Simulation summary

| compound | space group | system | method | remark | result | expt. |
|---|---|---|---|---|---|---|
| monoclinic Al2Se3 (aluminum selenide) | Cc | - | r²SCAN+rVV10 | - | theoretical band gap 2.52 eV | band gap = 3.1 eV |
| hexagonal Sb2Te | - | - | LDA+SOC | - | theoretical band gap 0.00 eV | - |
| orthorhombic ordered In0.25Ga0.75P0.75As0.25 | Amm2 | - | GFN1-xTB (tight binding) | without LO-TO splitting | top optical phonon 337 cm⁻¹ | - |
| tetragonal TaVAl2 | P4/mmm | - | MACE-MPA-0 (machine-learned potential) | - | energy of formation -0.19 eV per atom | - |
| Ge3Si7 | Imm2 | - | PET-MAD-S 1.6 (machine-learned potential) | - | elastic Debye temperature 472.3 K | - |
| tetragonal Ta2Pd | P4/nmm | - | PET-OMAD-S (machine-learned potential) | without LO-TO splitting | top optical phonon 185 cm⁻¹ | - |
| NaBO2 | C2/c | on the lattice of AgBO2 | PBEsol0 | - | theoretical band gap 6.28 eV | - |
| tetragonal Cu2CaSiSe4 | I-42m | - | r2SCAN | - | volume 23.1 Å³ per atom | - |
| SrPbCu2As2 | P-3m1 | - | PBEsol | - | volume 21.2 Å³ per atom | - |
| tetragonal NbNi2Al3 | P4/mmm | - | r2SCAN | - | resistivity from phonons at 300 K (in the basal plane) 12.80 μΩ cm; resistivity from phonons at 300 K (along c) 13.02 μΩ cm; electron-phonon coupling constant λ 0.284; electrons' mean free path at 300 K 12.38 nm | - |
| trigonal CsCdYF6 | P312 | - | PBEsol | - | shear modulus (Hill average) 8.83 GPa; Young's modulus (Hill average) 23.60 GPa; elastic constant C11 51.16 GPa; elastic constant C12 32.51 GPa; elastic constant C13 15.31 GPa | - |
| trigonal BaSnSeO6 | P312 | - | r2SCAN | - | static permittivity 10.3 | - |